Computed values

With r2SCAN0, we obtain for CaZnOS in P63mc an E_f of -2.15 eV atom⁻¹. Calculations on Ba3Gd2P4S16 in Pbcn with PBE yield an E_f of -1.20 eV atom⁻¹. Calculations on AlB2-type NbB2 in P6/mmm with r2SCAN-L yield an E_f of -0.70 eV atom⁻¹. As measured, it has a formation enthalpy of -219 kJ/mol (298 K, calorimetry). With r2SCAN+rVV10, we obtain for L12 Mn3Ir in No. 221 an E_f of -0.36 eV atom⁻¹. Calculations on USi3 in No. 221 with revPBE+D3 yield an E_f of -0.54 eV atom⁻¹. Experiment gives it a formation enthalpy of -31.6 kcal/mol, or -0.343 eV/atom (298 K). Calculations on fluorite CeO2 with r²SCAN yield an E_f of -3.72 eV atom⁻¹. Measurements on it find a formation enthalpy of -1089 kJ/mol (cerianite, 298.15 K). With r2SCAN+D4, we obtain for Cu2ZnGeSe4 in I-4 an E_f of -0.43 eV atom⁻¹. Calculations on Mg2GeSe4 in No. 62 with r2SCANh yield an E_f of -1.02 eV atom⁻¹. Calculations on filled skutterudite CeFe4P12 in No. 204 with r²SCAN yield an E_f of -0.59 eV atom⁻¹. Calculations on CsYZnSe3 in No. 63 with r²SCAN yield an E_f of -1.67 eV atom⁻¹. With PBE+D3, we obtain for Na2Ga2GeS6 in No. 43 an E_f of -0.85 eV atom⁻¹. Calculations on perovskite TbScO3 with PBE+D3 yield an E_f of -3.62 eV atom⁻¹.